First-principles data

Within PBE+D3, 211 MAX phase Nb$_{2}$AlC is found to have an isotropic modulus of rigidity of 123 GPa, a Young's modulus of a randomly oriented polycrystal of 304 GPa, a Poisson's ratio (polycrystalline average) of 0.231, a stiffness matrix element C11 of 333 GPa, a stiffness matrix element C12 of 103 GPa and a stiffness matrix element C13 of 128 GPa. In experiments on it, the shear modulus is 117 GPa (polycrystal, ultrasonic speeds of sound), the Young's modulus is 286 GPa (polycrystal, ultrasonic speeds of sound) and the Poisson's ratio is 0.21. Within BEEF-vdW, rocksalt RbI is found to have a TO phonon frequency at Γ of 68.2 1/cm. In experiments on it, the zone-centre TO phonon is 75.9 cm⁻¹ (NaCl structure, hyper-Raman). B1 BaSe was studied in vdW-DF-cx, where its stiffness matrix element C33 equals 95.9 GPa, its stiffness matrix element C44 equals 14.7 GPa and its stiffness matrix element C66 equals 14.7 GPa. Within revPBE+D3, Ba$_{3}$NiTa$_{2}$O$_{9}$ (P$\bar{3}$m1) is found to have a static k value of 28.4. Experimentally, it has a static permittivity of 23 (perovskite, ceramic, microwave frequency). cubic perovskite SrGeO$_{3}$ was studied in PBE0, where its calculated VBM–CBM gap equals 2.80 eV. As measured, it has a band gap of 2.8 eV (cubic perovskite). rutile TiO2 (P42/mnm) was studied in SCAN, where its a-axis lattice constant equals 4.588 Å and its lattice parameter c equals 2.949 Å. Experimentally, it has a = 4.594, c = 2.958 Å (rutile, 298 K). Within r2SCAN with independent particles and r2SCAN's gap, Be$_{3}$Al$_{2}$Si$_{6}$O$_{18}$ beryl (with r2SCAN cell and atomic positions) is found to have a high-frequency dielectric constant ε$_{∞}$ of 2.46. β-NaFeO$_{2}$ was studied in GGA-PBEsol, where its a-axis lattice constant equals 5.649 Å, its lattice constant b equals 6.993 Å and its lattice parameter c equals 5.394 Å. In the lab, it shows a = 5.672, b = 7.136, c = 5.377 Å (diffraction, on the paper's own axes). Within G₀W₀@HSE06, ilmenite-type CoTiO$_{3}$ (at the r2SCAN+U geometry) is found to have a calculated VBM–CBM gap of 3.96 eV. When it is measured, the band gap is 2.88 eV (powder, diffuse reflectance). blue gold (AuIn$_{2}$) was studied in SCAN, where its V/N equals 22.8 Å³ per atom. When it is measured, the volume is 22.91 Å³/atom (diffraction). tetradymite-type Sb$_{2}$Te$_{2}$Se (R$\bar{3}$m) was studied in rev-vdW-DF2, where its a-axis lattice constant equals 4.233 Å and its lattice parameter c equals 29.880 Å. Measurements on it find a = 4.178, c = 29.896 Å (rhombohedral tetradymite, 300 K, hexagonal setting, powder XRD). Within MS2, Cs$_{2}$ZnGe$_{3}$Te$_{8}$ (P2$_{1}$2$_{1}$2$_{1}$) is found to have a formation energy per atom of -0.43 eV per atom.